DFT results

Formula & Space group & System & Functional & Volume per atom [Å³ per atom] & observed \\
\hline
P2O5 & C2/m & - & r2SCAN+rVV10 & 12.2 & P2O5 (Pnma): volume 11.50 Å³/atom (233 K, diffraction) \\
OSi$_{2}$Ti$_{5}$ & C2/m, No. 12 & - & r2SCAN & 14.0 & - \\
Cu$_{5}$Se$_{3}$ & I4/mmm, No. 139 & - & r2SCAN+rVV10 & 16.9 & - \\
ordered BeTe$_{0.5}$Se$_{0.5}$ & P4/nmm, No. 129 & - & r2SCAN+rVV10 & 24.7 & - \\
PmScSiO5 & C2/c & - & r2SCAN & 13.3 & - \\
GaP$_{3}$Y$_{2}$ & Imm2, No. 44 & - & r2SCAN+rVV10 & 22.0 & - \\
Co$_{2}$Nb & Immm, No. 71 & - & vdW-DF-cx & 12.6 & Co2Nb (Fd-3m): volume 12.95 Å³/atom (diffraction) \\
LiS$_{6}$TaY$_{2}$ & Pnma, No. 62 & spin-restricted & r2SCAN+rVV10 & 21.4 & - \\